DFT results

crystal & symmetry & case & functional & remark & result & expt. \\
\hline
CoNi4Al5 & P4/mmm & - & PBEsol & - & lattice parameter a 2.844 Å; c-axis length 14.38 Å; mass density 6.117 g/cc; mean NN distance 2.470 Å; minimum first-shell distance around Al 2.459 Å; distance from Al to its farthest first-shell neighbor 2.478 Å & - \\
1T-RhTe2 & P-3m1 & ε_biax = +2.4% in the (0001) plane & PBEsol & - & average volume per atom 23.9 Å³ per atom & unstrained RhTe2 (Pa-3): volume = 22.27 Å³/atom (diffraction) \\
β-LiAl & - & ε_biax = +1.5% in the (001) plane & PBE & without LO-TO splitting & top zone-centre optical mode 358 cm⁻¹ & - \\
hcp Ir & - & - & MEAM (force field) & - & G_H 222.0 GPa; Hill Young's modulus E_H 555.4 GPa; E − E_fcc 39.87 meV per atom & Ir (Fm-3m): Young's modulus = 520 GPa (291 K); Ir (fcc, Fm-3m): shear modulus = 210 GPa \\